Computed values

ordered Hf0.5Zr0.5Co (Fm-3m); r2SCAN meta-GGA; shear modulus: 75.8 GPa; Young's modulus: 193 GPa; Poisson ratio: 0.27; density: 9.92 g/cm³; hydrostatic bulk modulus: 142 GPa; universal anisotropy index: 0.01
K3LaO9Te2 (P63/mmc); r2SCAN meta-GGA; shear modulus: 28.7 GPa; Young's modulus: 77.9 GPa; Poisson ratio: 0.36; density: 4.51 g/cm³; hydrostatic bulk modulus: 88.4 GPa; universal anisotropy index: 0.59
Pd4Sb4Ti3 (I-42m); r2SCAN meta-GGA; shear modulus: 40.2 GPa; Young's modulus: 108 GPa; Poisson ratio: 0.35; density: 7.55 g/cm³; hydrostatic bulk modulus: 117 GPa; universal anisotropy index: 0.49
La2Mg2Co (P4/mmm); r2SCAN meta-GGA; shear modulus: 21.5 GPa; Young's modulus: 55.3 GPa; Poisson ratio: 0.28; density: 4.55 g/cm³; hydrostatic bulk modulus: 42.6 GPa; universal anisotropy index: 0.31
Nd2AlO3N (I4mm); r2SCAN meta-GGA; shear modulus: 118 GPa; Young's modulus: 293 GPa; Poisson ratio: 0.25; density: 7.26 g/cm³; hydrostatic bulk modulus: 191 GPa; universal anisotropy index: 0.17; vs expt.: density 7.05 g/cm³ (tetragonal, experimental, not X-ray)
ordered Ta0.5Nb0.5As (Imm2); r2SCAN meta-GGA; shear modulus: 101 GPa; Young's modulus: 255 GPa; Poisson ratio: 0.26; density: 10.1 g/cm³; hydrostatic bulk modulus: 178 GPa; universal anisotropy index: 0.51
IrPt2Sn4 (R-3m); r2SCAN meta-GGA; shear modulus: 44.5 GPa; Young's modulus: 120 GPa; Poisson ratio: 0.35; density: 11.9 g/cm³; hydrostatic bulk modulus: 130 GPa; universal anisotropy index: 0.35
Ni4Pt4Ga (I4/mmm); r2SCAN meta-GGA; shear modulus: 90.6 GPa; Young's modulus: 240 GPa; Poisson ratio: 0.32; density: 15.3 g/cm³; hydrostatic bulk modulus: 227 GPa; universal anisotropy index: 0.64
Mo5Si3 (P63/mcm); r2SCAN meta-GGA; shear modulus: 125 GPa; Young's modulus: 322 GPa; Poisson ratio: 0.29; density: 8.13 g/cm³; hydrostatic bulk modulus: 250 GPa; universal anisotropy index: 0.08; vs expt.: density 8.17 g/cm³ (hexagonal, stabilized by carbon); Mo5Si3 (I4/mcm): shear modulus 126 GPa (single crystal, average of single-crystal elastic constants), Young's modulus 323 GPa (single crystal, average of single-crystal elastic constants), Poisson's ratio 0.278 (single crystal, average of single-crystal elastic constants), bulk modulus 242 GPa (single crystal, average of single-crystal elastic constants)
Zr6RhSb2 (P-62m); r2SCAN meta-GGA; shear modulus: 67.5 GPa; Young's modulus: 171 GPa; Poisson ratio: 0.27; density: 7.58 g/cm³; hydrostatic bulk modulus: 123 GPa; universal anisotropy index: 0.08
AgMg2Pd9 (P4/mmm); r2SCAN meta-GGA; shear modulus: 43.7 GPa; Young's modulus: 119 GPa; Poisson ratio: 0.37; density: 10.1 g/cm³; hydrostatic bulk modulus: 149 GPa; universal anisotropy index: 1.5
Ti2Zn3Al3 (Pmmm); r2SCAN meta-GGA; shear modulus: 86.4 GPa; Young's modulus: 208 GPa; Poisson ratio: 0.20; density: 5.19 g/cm³; hydrostatic bulk modulus: 116 GPa; universal anisotropy index: 0.06
As3CoMn3Ru2 (Amm2); r2SCAN meta-GGA; shear modulus: 65.8 GPa; Young's modulus: 173 GPa; Poisson ratio: 0.31; density: 8.46 g/cm³; hydrostatic bulk modulus: 152 GPa; universal anisotropy index: 0.16
La3MoC3 (Cmcm); r2SCAN meta-GGA; shear modulus: 42.7 GPa; Young's modulus: 111 GPa; Poisson ratio: 0.30; density: 6.48 g/cm³; hydrostatic bulk modulus: 90.9 GPa; universal anisotropy index: 0.25
La2O5Se2Ta2 (I4/mmm); r2SCAN meta-GGA; shear modulus: 54.1 GPa; Young's modulus: 138 GPa; Poisson ratio: 0.28; density: 7.44 g/cm³; hydrostatic bulk modulus: 96.6 GPa; universal anisotropy index: 1.0
O7P2Sc (P21); r2SCAN meta-GGA; shear modulus: 25.7 GPa; Young's modulus: 66.9 GPa; Poisson ratio: 0.30; density: 2.44 g/cm³; hydrostatic bulk modulus: 48.7 GPa; universal anisotropy index: 2.5